DFT results

TiCo4Pt [F-43m], -1% biaxial strain in the (111) plane by DFT-LDA -> density of states within about 0.2 eV of the Fermi level 1.656 states/eV per atom, spin polarisation near the Fermi level -58.13 %, largest spin moment on one atom 1.202 μB, magnetocrystalline anisotropy (positive for an easy axis) 0.051 meV/atom, magnetocrystalline anisotropy per volume (positive for an easy axis) 0.726 MJ/m³, orbital moment of the most magnetic element 0.032 μB
CBr₂OS [No. 14] by HSE06+D3(BJ) -> calculated band gap 3.81 eV
calcite-type GaBO3 [R-3c] by r2SCAN meta-GGA -> median energy of the optical transitions 12.29 eV
MgHg2S3 [Cm], Cm order by DFT (PBEsol) -> calculated band gap 0.41 eV
TaNbMo₁₂ [No. 148], biaxially strained by -0.75% in the (0001) plane by DFT (PBEsol) -> density of states within about 0.4 eV of the Fermi level 0.564 states/eV per atom, energy relative to the unstrained cell 2.255 meV/atom, mean in-plane stress, positive in tension -3.152 GPa
V₃HgN₂ [No. 194] by DFT (PBEsol) -> density of states within about 0.4 eV of the Fermi level 0.710 states/eV per atom
SnS2 [R-3m], +1.2% uniaxial strain along [1-100] by rev-vdW-DF2 -> energy relative to the unstrained cell 1.058 meV/atom, uniaxial stress, positive in tension 1.266 GPa
WTeO₆ [No. 191] by SCAN (remark: doubtful: it includes the strain energy of another functional's geometry) -> energy relative to the Cmmm order 11.71 meV/atom
MgCN₂ [No. 122] by DFT-LDA -> energy of formation -0.68 eV/atom; vs experiment: MgCN2 (R-3m): formation enthalpy -61 kcal/mol (298 K)
WTiSi₂C₄ [No. 156], ordering with P3m1 symmetry, 10% of pairs unlike by HSE06 hybrid DFT -> calculated band gap 0.00 eV
TiZr₃S₄Se₄ [No. 156], using the TiW₃S₄Se₄ cell parameters by optB88-vdW -> calculated band gap 0.00 eV
AgHF2 [P63/mmc] by r2SCAN meta-GGA -> calculated band gap 2.01 eV
BaZrPd2Sb2 [P-3m1], -1.5% biaxial strain in the (0001) plane by r2SCAN meta-GGA -> density of states within about 0.2 eV of the Fermi level 0.457 states/eV per atom, energy relative to the unstrained cell 6.649 meV/atom, mean in-plane stress, positive in tension -2.800 GPa
COS [No. 160], P = 0.5 GPa by HSE06+D3 -> volume 21.1 Å³/atom
Ti4CoCu [P4/mmm], -1% biaxial strain in the (110) plane by DFT (PBEsol) -> lattice constant a 2.928 Å, lattice constant c 9.921 Å, density 6.132 g/cm³, mean distance to the nearest neighbour 2.584 Å, shortest distance from Co to its first shell of neighbours 2.524 Å, longest distance from Co to its first shell of neighbours 2.558 Å
Co6GaAl5 [Cmmm] by optB88-vdW (remark: doubtful: it includes the strain energy of another functional's geometry) -> energy of formation -0.56 eV/atom
Cr₂MnFeO₆ [No. 15] by PBE+U -> lattice constant a 9.526 Å, lattice constant b 5.620 Å, lattice constant c 9.112 Å, β of the conventional cell 110.5 °
Fe₅Co₂Ni [No. 22] by DFT (PBEsol) -> net moment 2.03 μB/atom
BeMg₂SeTe₂ [No. 44] by SevenNet-0+D3(BJ) (machine-learned potential) -> shear modulus (Hill average) 12.85 GPa, Young's modulus (Hill average) 35.49 GPa, Poisson's ratio (Hill average) 0.381, longitudinal speed of sound in a polycrystal 4.034 km/s, transverse speed of sound in a polycrystal 1.772 km/s, elastic Debye temperature 199.8 K
CO₂ [No. 136] by DFT-LDA -> volume 11.4 Å³/atom; vs experiment: CO2 (Pa-3): volume 14.82 Å³/atom (150 K, diffraction)
Cu [No. 225] by AM05 -> volume 11.2 Å³/atom; vs experiment: volume 11.50 Å³/atom (diffraction)
PaRu2In [Fm-3m], +1.6% biaxial strain in the (001) plane, other dimensions held by DFT (PBEsol) -> mean distance to the nearest neighbour 2.889 Å, shortest distance from Pa to its first shell of neighbours 2.889 Å, longest distance from Pa to its first shell of neighbours 2.889 Å
GaBN₂ [No. 115], -1% strain applied along the [110] axis by r2SCAN meta-GGA -> energy relative to the unstrained cell 0.901 meV/atom, uniaxial stress, positive in tension -3.166 GPa
Cs₅CuAs₂ [No. 166] by HSE12s -> calculated band gap 1.37 eV